Simulation summary

BeZn2S3 (Imm2, no. 44) by DFT (PBEsol) => average electron effective mass 0.23 m_e
LiPd2Sn (Fm-3m) by r2SCAN meta-GGA => atomic volume 16 Å³ per atom; vs experimental value: volume = 15.36 Å³/atom (diffraction)
Co6ZnGaSn4 (P6/mmm, no. 191) by r2SCAN meta-GGA => net magnetic moment μ 0.6 μB/atom
Ti2Cr2C3 (C2/m, no. 12) by r2SCAN meta-GGA => D(E) averaged from about 0.2 eV below to about 0.2 eV above EF 0.641 states/eV per atom